DFT results

PBEsol run on CuAlSTe (space group Cc) finished: calculated E_g^dir = 1.309 eV
PBEsol run on BaY₂O₄ (space group Fd3̄m) finished: static k value = 15.6
PBEsol run on MoCo₄Rh₂Ga (space group P4/mmm) finished: formation enthalpy = -0.14 eV/atom
SevenNet-0 (machine-learned potential) run on SrAg₂SiSe₄ (space group I4̄2m) (remark: without LO-TO splitting) finished: highest-frequency Γ mode without LO–TO splitting = 366 cm^-1
HSE06 run on CrCoPt₂ (space group P4/mmm) (remark: doubtful: the cell isn't fully relaxed) finished: calculated E_g = 0.00 eV
HSE06 run on half-Heusler HfPtGe (remark: without LO-TO splitting) finished: highest-frequency Γ mode without LO–TO splitting = 186 cm^-1
rev-vdW-DF2 run on Hf₂Zr₂GeSi (space group C2) finished: electronic density of states near the Fermi level (within about 0.4 eV) = 0.525 states/eV per atom, alloy formation enthalpy from the I422 parent compounds Hf₄GeSi and Zr₄GeSi = -6.639 meV atom⁻¹
HSE12s run on SiP (space group R3m), under an applied pressure of 2 GPa finished: calculated E_g^dir = 2.570 eV [measured: SiP (Cmc21) at ambient pressure: band gap 1.71 eV]